Computed values

With SevenNet-0 (machine-learned potential), we obtain for Ge2InSbTe5 in Cm (+3% biaxial strain parallel to (100)) a V/N of 34.1 Å³ per atom.
Calculations on TaNbN in P4/nmm (-2% biaxial strain parallel to (110)) with DFT-PBEsol yield a V/N of 12.5 Å³ per atom.
With MACE-MPA-0 (machine-learned potential), we obtain for NaCdSb in Pnma (+1.6% biaxial strain parallel to (001)) a V/N of 27.9 Å³ per atom.
In experiments on Cs2NaFeF6 (Fm-3m), the volume is 16.68 Å³/atom (diffraction). With DFT-PBEsol, we obtain for Cs2NaFeF6 in Fm-3m a V/N of 16.5 Å³ per atom.
Calculations on CoNi4Si10 in R-3m (-0.75% uniaxial deformation along [0001]) with DFT-PBE yield a V/N of 13.2 Å³ per atom.
Calculations on In2Ga4PAs5 in Pm with DFT-PBE yield a V/N of 25.1 Å³ per atom.
As measured, ZnO (P63mc) has a volume of 11.80 Å³/atom (diffraction). Calculations on ZnO (zinc oxide) in F-43m with DFT (LDA) yield a V/N of 11.3 Å³ per atom.
Calculations on SnGe in R3m (+1.5% biaxial strain parallel to (0001)) with PET-MAD-S 1.6 (machine-learned potential) yield a V/N of 29.8 Å³ per atom.